Calculated properties

SrPb2TeO6 [Fm-3m] was studied in HSE06@PBE, where its theoretical band gap equals 3.54 eV.
L10 NiFe [P4/mmm] (-0.8% uniaxial strain along [001]) was studied in EAM (force field), where its energy relative to the unstrained cell equals 0.165 meV/atom and its uniaxial stress, positive in tension equals -0.537 GPa.
WMo3Te8 [Pm] (at 2 GPa) was studied in optB88-vdW, where its theoretical band gap equals 0.00 eV.
Within LDA, SrPbZr2O6 [P4/mmm] (remark: doubtful) is found to have a hole mass (harmonic mean over directions) of 1.505 m_e.
ditantalum pentoxide [Pmmn] (+1.2% biaxial strain in the (001) plane) was studied in SevenNet-0 (machine-learned potential), where its volume equals 14.5 Å³/atom. Measurements on unstrained Ta2O5 (Pmmm) find a volume of 12.73 Å³/atom (diffraction).
Within PBEsol, α-quartz germanium(IV) oxide [P3221] (+3% biaxial strain in the (0001) plane) is found to have a lowest optical phonon at the zone centre (negative if imaginary) of 102.7 cm⁻¹, a mean electronic relative permittivity of 3.091, a long-wavelength refractive index (mean over directions) of 1.758 and a birefringence (extraordinary less ordinary index) of 0.015. As measured, unstrained GeO2 (P42/mnm) has an electronic permittivity of 4.4 (along c). As measured, unstrained GeO2 (hexagonal, P3121) has a refractive index of 1.71 and a size of the birefringence of 0.04.
Within Tersoff (force field), 6H-carborundum (+2% biaxial strain in the (0001) plane) is found to have a volume of 10.5 Å³/atom. Measurements on unstrained SiC (6-layer polytype, P63mc) find a volume of 10.36 Å³/atom (diffraction).
KIn2Ga [F-43m] was studied in PET-MAD-S 1.6 (machine-learned potential), where its elastic constant C11 equals 35.17 GPa, its elastic constant C12 equals 22.93 GPa and its elastic constant C44 equals -11.77 GPa.